Computed values

Crystal	Space group	Method	Atomic volume [Å³/atom]	expt.
SrLaNiFeO₆	R3, #146	r2SCAN	11	-
tetragonal perovskite BaTiO₃	-	r2SCAN	13	volume 12.81 Å³/atom (298 K, diffraction)
β-Ga₂O₃	C2/m, #12	r2SCAN	10	volume 10.44 Å³/atom (273 K, diffraction)
lithiophilite (LiMnPO₄)	-	r2SCAN	11	volume 10.81 Å³/atom (diffraction)
RbK2Bi	Fm-3m	r2SCAN+rVV10	40	-
rhombohedral perovskite CsGeBr₃	-	r2SCAN	37	-